Calculated properties

| compound | space group | system | functional | remark | volume per atom [Å^3/atom] | lab value |
|---|---|---|---|---|---|---|
| TlCoMnNb | #216 | - | GGA-PBEsol | not the ground state | 14.8 | - |
| K<sub>2</sub>As<sub>2</sub>SnS<sub>6</sub> | #147 | - | SevenNet-0 (machine-learned potential) | doubtful | 27.4 | volume = 25.59 Å³/atom (293 K, diffraction) |
| HfTi3Si4 | Pmn21 | -1% biaxial strain in the (001) plane | PW91 | - | 15.4 | - |
| Ga<sub>3</sub>ScO<sub>6</sub> | #146 | - | GGA-PBE | - | 10.6 | - |
| SiSn | #119 | - | r²SCAN | - | 21.6 | - |
| GaIn<sub>3</sub>N<sub>4</sub> | #8 | - | GGA-PBEsol | - | 14.4 | - |
| Fe6CoPt | P4/mmm | -2% uniaxial strain along [110] | EAM (force field) | - | 11.4 | - |
| GaLiS<sub>2</sub> | #156 | - | DFT-LDA | - | 19.2 | GaLiS2 (Pna21): volume = 20.01 Å³/atom (diffraction) |
| SnMgO<sub>2</sub> | #99 | - | DFT-LDA | - | 16.6 | - |
| tausonite (TiSrO<sub>3</sub>) | - | under biaxial strain of -3% in the (001) plane | WC | - | 11.4 | unstrained TiSrO3 (Pm-3m): volume = 11.85 Å³/atom (diffraction) |
| Ga<sub>7</sub>Sb<sub>2</sub>As<sub>5</sub> | #160 | - | DFT-LDA | - | 24.0 | - |
| La2CoAlO6 | P4/mmm | - | rev-vdW-DF2 | - | 10.9 | - |
| Mg2Cd | Fm-3m | - | GGA-PBE | - | 25.5 | - |
| WGa<sub>3</sub>In<sub>3</sub>O<sub>12</sub> | #146 | - | GGA-PBE | - | 11.8 | - |
| TaLaO<sub>4</sub> | #115 | - | MACE-MPA-0 (machine-learned potential) | - | 12.6 | TaLaO4 (Cmc21): volume = 13.72 Å³/atom (diffraction) |
| Ru3SiGe4 | P3m1 | -0.75% biaxial strain in the (0001) plane | GGA-PBEsol | - | 17.3 | - |
| SnGeTe<sub>2</sub> | #99 | - | rev-vdW-DF2 | - | 29.8 | - |
| Cd<sub>2</sub>SnTe<sub>3</sub> | #139 | - | GGA-PBEsol | - | 28.2 | - |
| zinc-blende CdSe | F-43m | - | Stillinger-Weber (force field) | - | 27.7 | CdSe (P63mc): volume = 28.05 Å³/atom (diffraction) |
| Sb2PCl | P3m1 | at 6 GPa | GGA-PBEsol | - | 22.2 | - |
| Zr<sub>3</sub>HfO<sub>8</sub> | #38 | under biaxial strain of -1% in the (010) plane | PET-OMat-S (machine-learned potential) | - | 11.3 | - |
| Zn<sub>4</sub>CdYSm<sub>2</sub> | #166 | uniaxially strained by -2% along [0001] | PET-OMat-S (machine-learned potential) | - | 22.2 | - |
| Na<sub>6</sub>S<sub>2</sub>HCl | #5 | - | GGA-PBEsol | - | 25.4 | - |
| orthorhombic ScLaO<sub>3</sub> | #62 | - | PET-OMat-S (machine-learned potential) | - | 13.6 | volume = 13.31 Å³/atom (diffraction) |
| AlCoGd<sub>4</sub> | #216 | - | PBE+U | - | 25.6 | - |
| Pb2HfTiO6 | I4mm | - | MACE-MPA-0 (machine-learned potential) | - | 13.8 | - |
| SnSi<sub>4</sub>C<sub>5</sub> | #156 | uniaxially strained by -1% along [0001] | GGA-PBEsol | - | 11.3 | - |
| NiIr<sub>7</sub> | #12 | under biaxial strain of +2.4% in the (100) plane | GFN1-xTB (tight binding) | - | 15.3 | - |
| MoSi2-type CuHf<sub>2</sub> | #139 | - | GGA-PBEsol | - | 18.0 | volume = 18.64 Å³/atom (diffraction) |
| ZrHfO<sub>4</sub> | #115 | uniaxially strained by +2% along [001] | PET-OMAD-S (machine-learned potential) | - | 11.1 | - |
| CdPbTe<sub>2</sub> | #123 | at p = 1.5 GPa | BLYP | - | 33.6 | - |
| MoZrTi<sub>2</sub>Si<sub>4</sub> | #6 | uniaxially strained by -2% along [001] | GGA-PBE | doubtful: the cell may not be fully relaxed | 15.3 | - |